Calculated properties

MACE-MPA-0 (machine-learned potential) predicts that CuAgCl₂ (space group #115) (at 4 GPa) (remark: doubtful: it relaxed to a cell whose proportions differ from the given one's by over 8%; without LO-TO splitting) has a highest phonon wavenumber at q = 0 (without LO–TO splitting) of 244 1/cm.
SevenNet-0 (machine-learned potential) gives LaNiCdSi (space group #65) (remark: without LO-TO splitting) a highest phonon wavenumber at q = 0 (without LO–TO splitting) of 338 1/cm.
DFT-LDA gives MoSTe (space group #160) (at 2 GPa) (remark: without LO-TO splitting) a highest phonon wavenumber at q = 0 (without LO–TO splitting) of 429 1/cm.
In experiments on unstrained NbP (non-centrosymmetric body-centred tetragonal (NbAs type), I41md), the highest zone-centre phonon is 389.2 cm⁻¹ (single crystal, 300 K, polarized micro-Raman). WC gives niobium monophosphide (space group #109) (-2% uniaxial strain along [110]) (remark: without LO-TO splitting) a highest phonon wavenumber at q = 0 (without LO–TO splitting) of 395 1/cm.
DFT (PBE) gives YBi₂O₄Cl (space group #123) (+0.75% uniaxial strain along [001]) (remark: without LO-TO splitting) a highest phonon wavenumber at q = 0 (without LO–TO splitting) of 519 1/cm.
PBEsol+D3(BJ) gives Cd2AsI (space group P3m1) (remark: without LO-TO splitting) a highest phonon wavenumber at q = 0 (without LO–TO splitting) of 225 1/cm.
vdW-DF-cx gives AlGaNAs (space group #187) (remark: without LO-TO splitting) a highest phonon wavenumber at q = 0 (without LO–TO splitting) of 460 1/cm.
rigid-ion Morse (force field) gives BaSr₂O₃ (space group #164) (remark: without LO-TO splitting) a highest phonon wavenumber at q = 0 (without LO–TO splitting) of 454 1/cm.
DFT (PBE) gives AuCoSe₂ (space group #160) (remark: without LO-TO splitting) a highest phonon wavenumber at q = 0 (without LO–TO splitting) of 293 1/cm.
DFT (PBE) gives lunar caustic (space group #160) (on the lattice of KNO3) (remark: without LO-TO splitting) a highest phonon wavenumber at q = 0 (without LO–TO splitting) of 1281 1/cm.
DFT-LDA gives B₂NP (space group #160) (remark: without LO-TO splitting) a highest phonon wavenumber at q = 0 (without LO–TO splitting) of 1034 1/cm.
DFT (PBEsol) gives PbSi2C3 (space group P3m1) (remark: without LO-TO splitting) a highest phonon wavenumber at q = 0 (without LO–TO splitting) of 867 1/cm.
Experimentally, Ge0.25Si0.75 (diamond-type random alloy, Fd-3m) has a highest zone-centre phonon of 502 cm⁻¹ (film, 300 K, Raman scattering). GFN1-xTB (tight binding) predicts that ordered Ge₀.₂₅Si₀.₇₅ (space group #156) (-0.8% uniaxial strain along [0001]) (remark: without LO-TO splitting) has a highest phonon wavenumber at q = 0 (without LO–TO splitting) of 446 1/cm.
PET-OMat-S (machine-learned potential) gives Hf₅TaC₄ (space group #156) (remark: without LO-TO splitting) a highest phonon wavenumber at q = 0 (without LO–TO splitting) of 615 1/cm.
PET-MAD-S 1.6 (machine-learned potential) gives L12 yttrium trialuminide (space group #221) (remark: without LO-TO splitting) a highest phonon wavenumber at q = 0 (without LO–TO splitting) of 289 1/cm.
rVV10 gives NbSn₂S₆ (space group #164) (at 6 GPa) (remark: without LO-TO splitting) a highest phonon wavenumber at q = 0 (without LO–TO splitting) of 372 1/cm.
DFT (r2SCAN) predicts that ZrSiC2 (space group P63mc) (-2.25% uniaxial strain along [0001], other dimensions held) (remark: without LO-TO splitting) has a highest phonon wavenumber at q = 0 (without LO–TO splitting) of 858 1/cm.
SevenNet-l3i5 (machine-learned potential) gives La2RuTiO6 (space group Fm-3m) (remark: without LO-TO splitting) a highest phonon wavenumber at q = 0 (without LO–TO splitting) of 787 1/cm.
PET-OMat-S (machine-learned potential) gives MgZnPI (space group #156) (remark: without LO-TO splitting) a highest phonon wavenumber at q = 0 (without LO–TO splitting) of 370 1/cm.
DFT (PBEsol) gives Rb₃As₅O₉ (space group #157) (remark: without LO-TO splitting) a highest phonon wavenumber at q = 0 (without LO–TO splitting) of 829 1/cm.
Stillinger-Weber (force field) predicts that Cd2Hg5S7 (space group R3m) (remark: without LO-TO splitting) has a highest phonon wavenumber at q = 0 (without LO–TO splitting) of 369 1/cm.
MACE-MPA-0 (machine-learned potential) gives Zn4SSe2Te (space group Pmm2) (remark: without LO-TO splitting) a highest phonon wavenumber at q = 0 (without LO–TO splitting) of 272 1/cm.
PBE+D3(BJ) gives aurous bromide (space group #138) (remark: without LO-TO splitting) a highest phonon wavenumber at q = 0 (without LO–TO splitting) of 240 1/cm.
DFT (PBEsol) gives BaPtSi3 (space group I4mm) (remark: without LO-TO splitting) a highest phonon wavenumber at q = 0 (without LO–TO splitting) of 352 1/cm.